{"formula": "monoclinic Mg2Ge4Te2SSe3", "sg": "Cm, no. 8", "xc": "DFT-PBEsol", "remark": "doubtful", "electron band mass [mₑ]": 0.29}
{"formula": "hexagonal RbLuO2", "sg": "P6_3/mmc, no. 194", "xc": "MACE-MPA-0 (machine-learned potential)", "atomic volume [Å³ per atom]": 17, "measured": "RbLuO2 (R-3m): volume = 15.98 Å³/atom (diffraction)"}
{"formula": "orthorhombic TlBiO4", "sg": "Cmmm, no. 65", "xc": "DFT-HSE06", "remark": "doubtful: the cells may differ in a second way, such as a distortion that only some of them made, so their differences needn't come from the stated change", "atomic volume [Å³ per atom]": 14}
{"formula": "rock-salt BaTe", "sg": "Fm-3m", "case": "+1.5% biaxial strain in the (001) plane, other dimensions held", "xc": "RS-DDH", "calculated minimum vertical band gap [eV]": 3.022}
{"formula": "monoclinic CsCaInBr2Cl4", "sg": "C2, no. 5", "xc": "DFT-r2SCAN", "atomic volume [Å³ per atom]": 37}
{"formula": "cubic PdAu2In", "sg": "Fm-3m, no. 225", "xc": "DFT-PBEsol", "atomic volume [Å³ per atom]": 17}
{"formula": "rhombohedral RuCo2Ni2", "sg": "R-3m, no. 166", "case": "-0.8% (0001) biaxial strain", "xc": "HISS", "remark": "doubtful", "strain energy per atom [meV per atom]": 1.521, "avg. in-plane stress (+ = tension) [GPa]": -2.215}
{"formula": "tetragonal Co4Al4Si3Ge", "sg": "I4mm, no. 107", "xc": "DFT-r2SCAN", "atomic volume [Å³ per atom]": 13}
{"formula": "trigonal WMo2Se2Te4", "sg": "P3m1, no. 156", "case": "-2% (0001) biaxial strain", "xc": "SCAN+rVV10", "avg. in-plane stress (+ = tension) [GPa]": -3.800}
{"formula": "tetragonal MgAg2SnS4", "sg": "I-4, no. 82", "xc": "DFT-HSE06", "calculated bandgap energy [eV]": 2.0}
{"formula": "Ba2TlSbO6", "sg": "I4/m", "xc": "HSE12s+SOC", "atomic volume [Å³ per atom]": 15}
{"formula": "trigonal HfZrS3Te", "sg": "P3m1, no. 156", "case": "-0.75% (0001) biaxial strain", "xc": "OFR2", "electronic DOS in a window of about ±0.2 eV centered on the Fermi energy [states/eV per atom]": 0.219}